{"compound": "ZrWS4", "space_group": "P2/m", "method": "rev-vdW-DF2", "heat of formation [eV/atom]": -1.12}
{"compound": "LiYPCl", "space_group": "R3m", "system": "+2.25% biaxial strain in (0001), no Poisson relaxation", "method": "AM05", "directionally averaged hole effective mass (harmonic mean) [m_e]": 1.950}
{"compound": "WRu", "space_group": "P4/mmm", "method": "PW91", "computed electronic band gap [eV]": 0.00, "experiment": "WRu (phase not stated): band gap = 0 eV (a metal, no gap)"}
{"compound": "ordered Mg0.25Zn0.75O", "space_group": "Pm", "system": "biaxially strained by +1.5% in the (010) plane", "method": "r2SCAN", "directionally averaged hole effective mass (harmonic mean) [m_e]": 0.766, "elastic strain energy [meV atom⁻¹]": 3.876, "mean biaxial stress (tension positive) [GPa]": 3.577}
{"compound": "spinel ZnCr2O4", "system": "biaxially strained by +2.4% in the (001) plane", "method": "r2SCAN", "remark": "not the ground state", "net magnetic moment μ [μB per atom]": 0.86}
{"compound": "ordered Si0.5Ge0.5", "space_group": "P-6m2", "system": "biaxially strained by -1.5% in the (10-10) plane", "method": "Tersoff (force field)", "lowest zone-centre optic mode frequency (negative when imaginary) [cm^-1]": 122.4}
{"compound": "ordered Si3.5Ge1.5C2", "space_group": "Cm", "system": "uniaxial ε_[001] = +3%, ε⊥ = 0", "method": "PBE+D3", "mean density of states in a window of roughly ±0.4 eV centred on EF [states/eV per atom]": 0.138, "elastic strain energy [meV atom⁻¹]": 8.386, "axial stress under uniaxial loading (tensile positive) [GPa]": 6.354}
{"compound": "Ti2VIr3", "space_group": "P3m1", "system": "P = 6 GPa", "method": "LAK", "mean density of states in a window of roughly ±0.2 eV centred on EF [states/eV per atom]": 0.674}
{"compound": "chalcopyrite CuGaSe2", "system": "P = 2 GPa", "method": "PBEsol", "remark": "without LO-TO splitting", "highest Γ-point phonon frequency [cm^-1]": 260, "experiment": "CuGaSe2 (I-42d) at ambient pressure: highest zone-centre phonon = 257 cm⁻¹ (polarised infrared reflectivity)"}
{"compound": "YAl2N3", "space_group": "P3m1", "method": "LDA", "lowest zone-centre optic mode frequency (negative when imaginary) [cm^-1]": 80.13}
{"compound": "Sc2AlInN4", "space_group": "Imma", "system": "Imma order with 46% unlike pairs", "method": "PBEsol", "heat of formation [eV/atom]": -1.24}
{"compound": "Pd3Pt3Si2", "space_group": "Pmmm", "method": "PBEsol", "unit-cell edge length a [angstrom]": 3.838, "length of lattice vector b [angstrom]": 3.885, "unit-cell parameter c [angstrom]": 7.583, "density [g/cm^3]": 14.11, "average nearest-neighbor distance [angstrom]": 2.694}
{"compound": "FePtPdNi", "space_group": "Pmmm", "system": "biaxially strained by -0.75% in the (010) plane", "method": "PBEsol", "mean atomic volume [Å³ per atom]": 13.0}
{"compound": "AgCuCr2Se4", "space_group": "Cm", "system": "biaxially strained by +1% in the (001) plane", "method": "LDA", "unit-cell edge length a [angstrom]": 13.24, "length of lattice vector b [angstrom]": 3.684, "unit-cell parameter c [angstrom]": 6.288, "density [g/cm^3]": 6.496, "average nearest-neighbor distance [angstrom]": 2.425, "smallest first-neighbour distance of selenium [angstrom]": 2.361}
{"compound": "ordered WSe1.5Te0.5", "space_group": "P-3m1", "system": "P-3m1 configuration, 24% heteroatomic pairs", "method": "PBE+D3(BJ)", "heat of formation [eV/atom]": -0.41}
{"compound": "fcc Ti", "method": "CHGNet 0.3.0 (machine-learned potential)", "speed of sound (longitudinal, polycrystalline) [km s⁻¹]": 4.484, "transverse sound velocity vt of the polycrystalline aggregate [km s⁻¹]": 1.153, "Debye temperature (elastic) [K]": 151.1, "experiment": "Ti (P63/mmc): longitudinal speed of sound = 5.99 km/s (298 K), transverse speed of sound = 3.12 km/s (at room temperature), Debye temperature = 430 K (approximate value)"}
{"compound": "PtRuNi2Si4", "space_group": "Pm", "system": "biaxially strained by +1.6% in the (001) plane", "method": "r2SCAN", "mean density of states in a window of roughly ±0.2 eV centred on EF [states/eV per atom]": 0.300, "elastic strain energy [meV atom⁻¹]": 6.342, "mean biaxial stress (tension positive) [GPa]": 4.739}
{"compound": "TiWRuAl2", "space_group": "I4mm", "method": "MACE-MPA-0 (machine-learned potential)", "heat of formation [eV/atom]": -0.42}
{"compound": "CsFeBr4", "space_group": "P4/mmm", "method": "r2SCAN+rVV10", "remark": "doubtful: it includes the strain energy of another functional's geometry", "heat of formation [eV/atom]": -1.28}
{"compound": "PbSn5O6", "space_group": "P4mm", "system": "biaxially strained by +3% in the (001) plane", "method": "rev-vdW-DF2", "mean atomic volume [Å³ per atom]": 18.9}
{"compound": "Hf2GeSiO8", "space_group": "Cmmm", "method": "PBEsol", "mean atomic volume [Å³ per atom]": 10.5}
{"compound": "ordered Ge0.25Si0.75O2", "space_group": "C2", "method": "rigid-ion Morse (force field)", "mean atomic volume [Å³ per atom]": 14.5}
{"compound": "CdSiN2", "space_group": "R3m", "method": "PBE+D3(BJ)", "mean atomic volume [Å³ per atom]": 12.2}
{"compound": "K3Cr2Co2O8", "space_group": "Pmmn", "method": "r2SCAN", "net magnetic moment μ [μB per atom]": 0.03}
{"compound": "Ca2ZrSnO6", "space_group": "Fm-3m", "method": "r2SCAN", "density [g/cm^3]": 4.764, "average nearest-neighbor distance [angstrom]": 2.193, "unit-cell edge length a [angstrom]": 8.135, "mean Ca-site bond distance (CN = 12) [angstrom]": 2.876}
{"compound": "NiGe", "space_group": "Pm-3m", "method": "PBEsol", "mean density of states in a window of roughly ±0.2 eV centred on EF [states/eV per atom]": 0.486, "mean Fermi velocity ⟨vF⟩ [10⁵ m/s]": 6.634}
{"compound": "BaCl2", "space_group": "Pnma", "system": "biaxially strained by -1.5% in the (100) plane", "method": "PBEsol", "mean atomic volume [Å³ per atom]": 27.8, "experiment": "unstrained BaCl2 (Pnma): volume = 29.24 Å³/atom (diffraction)"}
{"compound": "SnGe2Se3", "space_group": "Cm", "system": "+4.5% shear, axes [001] and [010]", "method": "GW (G0W0@PBE)", "remark": "doubtful: the step to a band edge, which was taken from another method's bands, may not hold here", "computed electronic band gap [eV]": 0.25}
{"compound": "Mo4SSeTe6", "space_group": "Pm", "system": "uniaxial ε_[010] = +1%, ε⊥ = 0", "method": "PBE+D3(BJ)", "remark": "doubtful", "effective mass of electrons [m_e]": 0.63}
{"compound": "AgCrSe2", "space_group": "R3m", "system": "spins alternating (0001) planes", "method": "LDA", "net magnetic moment μ [μB per atom]": 0.00, "experiment": "AgCrSe2 (hexagonal delafossite-type, polar R3m): saturation moment per atom = 0.7 μB (single crystal, in a saturating field, pulsed-field magnetization)"}
{"compound": "GaBP2", "space_group": "R3m", "system": "-0.5% uniaxial strain along [0001]", "method": "PBEsol", "average strain perpendicular to the loading direction [%]": 0.093}
{"compound": "Cs2AgSbCl6 double perovskite", "space_group": "Fm-3m", "system": "+2% biaxial strain in (110), no Poisson relaxation", "method": "PBEsol", "remark": "without LO-TO splitting", "highest Γ-point phonon frequency [cm^-1]": 252, "experiment": "unstrained Cs2AgSbCl6 (Fm-3m): highest zone-centre phonon = 288 cm⁻¹ (powder, Raman)"}